Calculated properties

Calculations on Co2PCl [P-4m2] with PET-OMat-S (machine-learned potential) yield a Hill shear modulus of 28.61 GPa, an isotropic Young's modulus in the Voigt–Reuss–Hill (VRH) scheme of 76.34 GPa, an elastic tensor component C11 of 97.55 GPa, an elastic tensor component C12 of 40.46 GPa, an elastic tensor component C13 of 56.57 GPa and an elastic tensor component C33 of 263.1 GPa.

In experiments on SiO2 (P41212), the shear modulus is 39.1 GPa (single crystal, Brillouin scattering), the Young's modulus is 65.2 GPa (Hill average of Brillouin-scattering elastic constants), the C11 is 59.4 GPa (single crystal, Brillouin scattering), the C12 is 3.8 GPa (Brillouin scattering) and the C13 is -4.4 GPa (Brillouin scattering). With r2SCAN+SOC, we obtain for α-cristobalite SiO2 [P41212] a Hill shear modulus of 42.45 GPa, an isotropic Young's modulus in the Voigt–Reuss–Hill (VRH) scheme of 64.63 GPa, an elastic tensor component C11 of 57.23 GPa, an elastic tensor component C12 of 4.70 GPa and an elastic tensor component C13 of -9.10 GPa.

With LAK, we obtain for WO3 [Pm-3m] a Hill shear modulus of 133.5 GPa, an isotropic Young's modulus in the Voigt–Reuss–Hill (VRH) scheme of 341.5 GPa, an elastic tensor component C11 of 658.4 GPa, an elastic tensor component C12 of 57.23 GPa and an elastic tensor component C44 of 72.03 GPa.

With PET-OMat-S (machine-learned potential), we obtain for NbW2CN2 [P3m1] a Hill shear modulus of 196.7 GPa, an isotropic Young's modulus in the Voigt–Reuss–Hill (VRH) scheme of 494.6 GPa, an elastic tensor component C11 of 616.3 GPa, an elastic tensor component C12 of 198.9 GPa, an elastic tensor component C13 of 180.7 GPa and an elastic tensor component C33 of 710.1 GPa.

With PET-MAD-S 1.6 (machine-learned potential), we obtain for W2MoHfSi5 [Cm] a Hill shear modulus of 92.82 GPa, an isotropic Young's modulus in the Voigt–Reuss–Hill (VRH) scheme of 240.4 GPa, a Poisson's ratio from the Hill-averaged bulk and shear moduli of 0.295, a longitudinal wave speed c_L in a polycrystal of 5.674 km s⁻¹, a transverse wave speed c_T in a polycrystalline solid of 3.060 km s⁻¹ and an elastic-constant Debye temperature T_D of 416.4 K.

When AgBr (Fm-3m) is measured, the shear modulus is 8.78 GPa (rock salt, single crystal, 300 K, Hill average of measured single-crystal constants, ultrasonic pulse), the Young's modulus is 24.7 GPa, the C11 is 56.3 GPa (cubic, single crystal, 298 K), the C12 is 33 GPa (single crystal, 293 K, ultrasonic) and the C44 is 7.24 GPa (NaCl type, single crystal, 300 K, adiabatic). With DFT-r2SCAN, we obtain for rock salt silver monobromide [Fm-3m] (started as P21/m) a Hill shear modulus of 10.09 GPa, an isotropic Young's modulus in the Voigt–Reuss–Hill (VRH) scheme of 28.18 GPa, an elastic tensor component C11 of 66.22 GPa, an elastic tensor component C12 of 35.00 GPa, an elastic tensor component C44 of 7.46 GPa and a ΔE relative to the B1 phase of 0.03 meV per atom.

With DFT-PBEsol, we obtain for cubic antiperovskite Ca3SbN a Hill shear modulus of 53.05 GPa, an isotropic Young's modulus in the Voigt–Reuss–Hill (VRH) scheme of 124.0 GPa, an elastic tensor component C11 of 134.7 GPa, an elastic tensor component C12 of 26.08 GPa and an elastic tensor component C44 of 52.24 GPa.

When Te (A8, P3121) is measured, the shear modulus is 16.7 GPa. When Te (P3121) is measured, the Young's modulus is 39 GPa. When Te (hexagonal, P3121) is measured, the Poisson's ratio is 0.33. Calculations on Te (tellurium) [Pm-3m] with PET-OMat-S (machine-learned potential) yield a Hill shear modulus of 13.05 GPa, an isotropic Young's modulus in the Voigt–Reuss–Hill (VRH) scheme of 35.56 GPa, an elastic tensor component C11 of 65.86 GPa, an elastic tensor component C12 of 31.82 GPa, an elastic tensor component C44 of 10.91 GPa and a Poisson's ratio from the Hill-averaged bulk and shear moduli of 0.363.

When InP (F-43m) is measured, the shear modulus is 34.3 GPa (isotropic average of measured elastic constants) and the Young's modulus is 86 GPa. Calculations on wurtzite indium monophosphide [P6_3mc] with DFT-PBEsol yield a Hill shear modulus of 31.97 GPa, an isotropic Young's modulus in the Voigt–Reuss–Hill (VRH) scheme of 82.67 GPa, an elastic tensor component C11 of 112.9 GPa, an elastic tensor component C12 of 48.99 GPa and an elastic tensor component C13 of 36.43 GPa.

With DFT (LDA), we obtain for Sn3Ge2Si [P3m1] a Hill shear modulus of 39.04 GPa, an isotropic Young's modulus in the Voigt–Reuss–Hill (VRH) scheme of 95.76 GPa, an elastic tensor component C11 of 116.0 GPa, an elastic tensor component C12 of 32.55 GPa, an elastic tensor component C13 of 26.52 GPa and an elastic tensor component C33 of 122.0 GPa.

Calculations on PbGe [F-43m] with MACE-MPA-0 (machine-learned potential) yield a Hill shear modulus of 10.88 GPa, an isotropic Young's modulus in the Voigt–Reuss–Hill (VRH) scheme of 29.09 GPa, an elastic tensor component C11 of 39.24 GPa, an elastic tensor component C12 of 25.04 GPa, an elastic tensor component C44 of 14.48 GPa and a Poisson's ratio from the Hill-averaged bulk and shear moduli of 0.337.

Calculations on CdZn4S3Se2 [R3m] with PET-MAD-S 1.6 (machine-learned potential) yield a Hill shear modulus of 27.29 GPa, an isotropic Young's modulus in the Voigt–Reuss–Hill (VRH) scheme of 71.89 GPa, an elastic tensor component C11 of 103.0 GPa, an elastic tensor component C12 of 48.52 GPa, an elastic tensor component C13 of 40.24 GPa and an elastic tensor component C33 of 125.7 GPa.

With SevenNet-0 (machine-learned potential), we obtain for CdZn4O5 [I-4m2] a Hill shear modulus of 30.75 GPa, an isotropic Young's modulus in the Voigt–Reuss–Hill (VRH) scheme of 85.11 GPa, an elastic tensor component C11 of 182.0 GPa, an elastic tensor component C12 of 71.84 GPa, an elastic tensor component C13 of 112.6 GPa and an elastic tensor component C33 of 141.3 GPa.

Calculations on RuZr2NbN4 [Cmmm] with PET-MAD-S 1.6 (machine-learned potential) yield a Hill shear modulus of 70.29 GPa and an isotropic Young's modulus in the Voigt–Reuss–Hill (VRH) scheme of 193.0 GPa.

Calculations on Ge2BiSbTe5 [R3m] with optB88-vdW yield a Hill shear modulus of 13.88 GPa, an isotropic Young's modulus in the Voigt–Reuss–Hill (VRH) scheme of 36.04 GPa, an elastic tensor component C11 of 63.47 GPa, an elastic tensor component C12 of 23.21 GPa, an elastic tensor component C13 of 17.66 GPa and an elastic tensor component C33 of 36.38 GPa.

Calculations on HfAgGe [I4/mmm] with PET-OMat-S (machine-learned potential) yield a Hill shear modulus of 54.52 GPa, an isotropic Young's modulus in the Voigt–Reuss–Hill (VRH) scheme of 141.1 GPa, an elastic tensor component C11 of 180.3 GPa, an elastic tensor component C12 of 118.2 GPa, an elastic tensor component C13 of 62.64 GPa and an elastic tensor component C33 of 186.6 GPa.

Calculations on MgZn4CdTe6 [C2] with MACE-MPA-0 (machine-learned potential) yield a Hill shear modulus of 17.03 GPa and an isotropic Young's modulus in the Voigt–Reuss–Hill (VRH) scheme of 44.98 GPa.

Calculations on PbGeCSi [R3m] with SevenNet-l3i5 (machine-learned potential) yield a Hill shear modulus of 18.49 GPa, an isotropic Young's modulus in the Voigt–Reuss–Hill (VRH) scheme of 51.37 GPa, an elastic tensor component C11 of 193.4 GPa, an elastic tensor component C12 of 68.88 GPa, an elastic tensor component C13 of 34.43 GPa and an elastic tensor component C33 of 92.66 GPa.

Calculations on Ga3Al2PAs4 [R3m] with GFN1-xTB (tight binding) yield a Hill shear modulus of 30.75 GPa, an isotropic Young's modulus in the Voigt–Reuss–Hill (VRH) scheme of 79.28 GPa, an elastic tensor component C11 of 109.5 GPa, an elastic tensor component C12 of 42.23 GPa, an elastic tensor component C13 of 35.99 GPa and an elastic tensor component C33 of 116.5 GPa.

With PET-OMat-S (machine-learned potential), we obtain for SnSi5 [C2/m] a Hill shear modulus of 48.67 GPa, an isotropic Young's modulus in the Voigt–Reuss–Hill (VRH) scheme of 120.1 GPa, a Poisson's ratio from the Hill-averaged bulk and shear moduli of 0.234, a hardness (Vickers, empirical estimate) of 7.349 GPa, a longitudinal wave speed c_L in a polycrystal of 6.647 km s⁻¹ and a transverse wave speed c_T in a polycrystalline solid of 3.917 km s⁻¹.

Calculations on ZrTiSiGe [Pm] with MACE-MPA-0 (machine-learned potential) yield a Hill shear modulus of 84.82 GPa and an isotropic Young's modulus in the Voigt–Reuss–Hill (VRH) scheme of 213.3 GPa.

Calculations on MnRh6Co [P-6m2] with MACE-MPA-0 (machine-learned potential) yield a Hill shear modulus of 100.0 GPa, an isotropic Young's modulus in the Voigt–Reuss–Hill (VRH) scheme of 259.6 GPa, an elastic tensor component C11 of 395.0 GPa, an elastic tensor component C12 of 152.0 GPa, an elastic tensor component C13 of 122.8 GPa and an elastic tensor component C33 of 345.1 GPa.

Calculations on ZrS2 [P-3m1] with PBE+D3(BJ) yield a Hill shear modulus of 27.74 GPa, an isotropic Young's modulus in the Voigt–Reuss–Hill (VRH) scheme of 67.36 GPa, an elastic tensor component C11 of 136.9 GPa, an elastic tensor component C12 of 26.48 GPa and an elastic tensor component C13 of 8.84 GPa.

With PET-OMat-S (machine-learned potential), we obtain for Y3Sc2GaN6 [P3m1] a Hill shear modulus of 80.60 GPa, an isotropic Young's modulus in the Voigt–Reuss–Hill (VRH) scheme of 208.6 GPa, an elastic tensor component C11 of 309.7 GPa, an elastic tensor component C12 of 117.7 GPa, an elastic tensor component C13 of 80.18 GPa and an elastic tensor component C33 of 342.2 GPa.